formula & space group & case & method & remark & result & experiment \\
\hline
tetragonal yttrium tantalum oxide (YTaO$_{4}$) & I$\bar{4}$m2 & - & r²SCAN & - & average volume per atom 14.7 A^3/atom & YTaO4 (P2/c): volume = 12.22 Å³/atom (diffraction) \\
tetragonal GeSi$_{2}$ & I4$_{1}$/amd & uniaxial strain ε = -2% along [100] & r²SCAN & doubtful: two programs disagree under PBEsol & c-axis phonon thermal conductivity κ$_{ph}$ at T = 300 K 53.28 W m-1 K-1 & - \\
tetragonal Au$_{2}$InSn$_{3}$ intermetallic & P$\bar{4}$m2 & - & HSE & - & lowest optical-branch frequency at the BZ center (negative for an imaginary mode) 28.92 cm-1 & - \\
2H-WS$_{2}$ & - & uniaxial strain ε = +2% along [11$\bar{2}$0] & HSE06+D3(BJ) & - & calculated E$_{g}$^dir 2.145 eV & unstrained WS2 (P63/mmc): smallest direct gap = 2.0 eV (300 K, A exciton transition energy, exciton binding not added) \\
trigonal molybdenum zirconium carbide (MoZr$_{2}$C$_{3}$) & P3m1 & - & GGA-PBEsol & - & K$_{0}$ 181 GPa & - \\
rhombohedral AuSbSe$_{2}$ & R$\bar{3}$m & with the lattice vectors of AuIrSe$_{2}$ & DFT-LDA & - & near-Fermi-level density of states (DOS, window half-width ≈ 0.2 eV) 0.113 states/eV per atom & - \\
calcium oxide (CaO) & - & +1.5% [110]/[001] shear strain & r²SCAN & - & energy relative to the unstrained structure 0.771 meV atom⁻¹; shear stress component 1.175 GPa & - \\
tetragonal K$_{4}$IClBr$_{2}$ & I$\bar{4}$ & - & WC & - & conduction-band effective mass 0.49 m_e & - \\
triclinic cesium potassium bismuth oxide (CsKBi$_{2}$O$_{5}$) & P1 & - & HSE & - & calculated band gap 2.30 eV & - \\
orthorhombic calcium yttrium silicide (CaYSi$_{2}$) & Amm2 & - & HSE & doubtful: it includes the strain energy of another functional's geometry & heat of formation -0.69 eV/atom & - \\
D019 SnNi$_{3}$ & - & +0.8% (0001) biaxial strain & HSE & - & near-Fermi-level density of states (DOS, window half-width ≈ 0.2 eV) 0.329 states/eV per atom; energy relative to the unstrained structure 1.725 meV atom⁻¹; mean biaxial stress (tension positive) 2.661 GPa & - \\
ScZrS & P4/nmm & - & r²SCAN & doubtful: the cell may not be fully relaxed & ρ$_{0}$ × λ (∥ c) 56.88 10⁻¹⁶ Ω m² & - \\
tetragonal Zr$_{7}$Mo intermetallic & P4/mmm & - & GGA-PBEsol & - & K$_{0}$ 105 GPa & - \\
LaAgF4 & P4/mmm & - & DFT-LDA & - & average volume per atom 14.9 A^3/atom & - \\
orthorhombic ordered Sn$_{0.125}$Si$_{0.875}$ & Amm2 & uniaxial strain ε = +1.5% along [001] & PET-MAD-S 1.6 (machine-learned potential) & - & Tr(κ$_{L}$)/3 at 300 K 45.11 W m-1 K-1; orientation-averaged phonon thermal conductivity at 300 K for isotopically pure material 49.88 W m-1 K-1 & - \\
tetragonal cesium sodium magnesium selenide (CsNaMgSe$_{2}$) & I$\bar{4}$m2 & - & GGA-PBEsol & - & reciprocal of the direction-averaged inverse hole effective mass 1.280 m_e; VRH shear modulus G 11.48 GPa; Hill-averaged Young's modulus 29.04 GPa; C11 45.92 GPa; C12 12.13 GPa & - \\